Calculated properties

PET-OMAD-S (machine-learned potential) run on AgIn2Sn2 in I4/mmm, uniaxial strain ε = -1% along [110] finished: ΔE vs. the undeformed cell = 0.151 meV/atom, uniaxial stress σ (positive in tension) = -0.193 GPa
DFT-PBE run on RhSi (rhodium silicide) in P21/c, biaxially strained by -0.75% in the (001) plane finished: longest Rh bond length in the first coordination shell = 3.059 Å, strain component in the direction normal to (001) = 1.025 %
DFT-PBEsol run on Cu2InAlO4 in P-3m1, biaxially strained by -1.5% in the (10-10) plane (remark: doubtful) finished: strain component in the direction normal to (10-10) = 1.476 %
DFT (LDA) run on Ge5Si3 in P3m1, biaxially strained by +0.5% in the (0001) plane (remark: without LO-TO splitting) finished: highest optical phonon frequency at Γ = 407 cm-1
PBE+D3 run on LiAgIn2Se4 in I-4 finished: bulk elastic modulus = 42 GPa
DFT (LDA) run on MgCoO2 in Pmmm finished: longest Mg bond length in the first coordination shell = 2.078 Å
DFT-PBEsol run on HfGeO4 (hafnium germanate) in Pmn21, +1.6% biaxial strain in (001), no Poisson relaxation (remark: doubtful) finished: ΔE vs. the undeformed cell = 7.227 meV/atom
DFT-PBE run on IrCuAl4 in P4/mmm finished: density of electronic states g(E) within roughly 0.2 eV on either side of the Fermi level = 0.394 states/eV per atom
DFT-PBEsol run on SiGe5N8 in Pm, biaxially strained by +1.5% in the (010) plane finished: ΔE vs. the undeformed cell = 6.632 meV/atom, direction-averaged in-plane stress σ_ip (positive for tension) = 6.239 GPa
DFT-PBE run on GaAl5As6 in Pmm2, +3% biaxial strain in (001), no Poisson relaxation finished: calculated band gap = 0.9 eV
PET-OMat-S (machine-learned potential) run on Cd2SeTe in R3m finished: V/N = 33 A^3/atom
GFN1-xTB (tight binding) run on TaSi4C3Ge2 in P3m1, 0.5 GPa finished: calculated band gap = 0.0 eV
SevenNet-l3i5 (machine-learned potential) run on ZrNb3C2N2 in P-3m1, 25% unlike-species pairs, P-3m1 ordering finished: Voigt–Reuss–Hill shear modulus = 142.9 GPa, modulus of elasticity (Hill average) = 367.6 GPa, ω_max(Γ) of the simulation cell = 816.5 cm-1, energy difference ΔE with respect to the P3m1 ordered configuration = 0.681 meV/atom, ν_H = 0.286, longitudinal acoustic velocity (polycrystalline average) = 7.927 km s⁻¹
PET-OMat-S (machine-learned potential) run on LuHf2Zr in Pmm2 finished: lowest q = 0 optical phonon frequency ν_opt (minus sign if imaginary) = 74.30 cm-1
EAM (force field) run on Mg2Pb in Fm-3m, +1.5% biaxial strain in the (001) plane (remark: without LO-TO splitting) finished: highest optical phonon frequency at Γ = 168 cm-1
DFT-PBE run on Mn2P (dimanganese phosphide) in P-62m, without spin polarization finished: lattice parameter a = 5.658 Å, unit cell dimension c = 3.573 Å, ρ = 7.083 g cm⁻³, average nearest-neighbour interatomic distance = 2.227 Å; vs measured: Mn2P (Fe2P type, P-62m): density = 6.32 g/cm³; Mn2P (hexagonal, P-62m): a = 6.092, c = 3.457 Å
DFT-PBE run on Te (tellurium) in Pm-3m, +1.5% biaxial strain in (110), no Poisson relaxation finished: density of electronic states g(E) within roughly 0.2 eV on either side of the Fermi level = 0.611 states/eV per atom, ΔE vs. the undeformed cell = 5.275 meV/atom, direction-averaged in-plane stress σ_ip (positive for tension) = 1.548 GPa
hybrid DFT (HSE06) run on orthorhombic chromium vanadate, -1.5% axial strain along [001] at fixed cross-section finished: magnetic moment per atom = 0.5 Bohr magnetons per atom
DFT (r2SCAN) run on WSiC2 in P63mc, 5 GPa finished: density of electronic states g(E) within roughly 0.2 eV on either side of the Fermi level = 0.425 states/eV per atom
DFT-PBEsol run on InAl3As4 in P2/m, 7.5 GPa finished: density of electronic states g(E) within roughly 0.2 eV on either side of the Fermi level = 0.255 states/eV per atom
HSE06@PBE run on NaInTe2 in I4/mcm, 1 GPa finished: calculated band gap = 1.3 eV
r2SCAN+D3(BJ)-ATM run on hexagonal La2O3 in P-3m1, -1% uniaxial strain along [1-100] finished: calculated minimum vertical band gap = 4.344 eV; vs measured: La2O3 (C-form, Ia-3): optical gap = 5.6 eV (film, onset of strong absorption, UV absorption edge)
DFT (r2SCAN) run on Ir2RuPtSi8 in Pmm2 finished: calculated band gap = 0.0 eV
AM05 run on Zr5TiN6 in Pmmm, -3% biaxial strain in (001), no Poisson relaxation finished: density of electronic states g(E) within roughly 0.4 eV on either side of the Fermi level = 0.322 states/eV per atom
DFT-PBEsol run on Sc2GaN3 in Immm, in the unit cell of Sc2AlN3 (remark: doubtful) finished: lowest q = 0 optical phonon frequency ν_opt (minus sign if imaginary) = 138.6 cm-1
AM05 run on Hf3Ti4N7 in R-3m finished: density of electronic states g(E) within roughly 0.4 eV on either side of the Fermi level = 0.373 states/eV per atom
DFT-PBEsol run on InCu7O4 in C2/m (remark: doubtful: the gap is so narrow that the bands may be inverted) finished: electron effective mass m* = 0.16 m_0
vdW-DF-cx run on ZrTiSn2Se8 in P2/m finished: density of electronic states g(E) within roughly 0.4 eV on either side of the Fermi level = 0.333 states/eV per atom
DFT-PBE run on Pb2SnTiS6 in Pmm2 finished: ρ = 4.831 g cm⁻³, average nearest-neighbour interatomic distance = 2.469 Å, lattice parameter a = 4.582 Å, length of lattice vector b = 9.591 Å, unit cell dimension c = 6.048 Å, average distance from the S site to its first coordination shell = 2.558 Å
LDA (VWN) run on SrMgH4 in Cmc21, 6 GPa finished: calculated minimum vertical band gap = 2.603 eV
DFT-PBE run on LiFeS2O8 in C2/m, 4 GPa finished: largest on-site spin moment = 3.954 μB; vs measured: LiFeS2O8 (P21/c) at ambient pressure: ordered moment = 4.33 μB (for Fe, 1.85 K, neutron powder diffraction)
DFT (r2SCAN) run on WMoN2 in Pmm2, uniaxial strain ε = -1% along [100] finished: average band velocity magnitude at E_F = 5.514 10⁵ m/s, ΔE vs. the undeformed cell = 2.139 meV/atom, uniaxial stress σ (positive in tension) = -6.265 GPa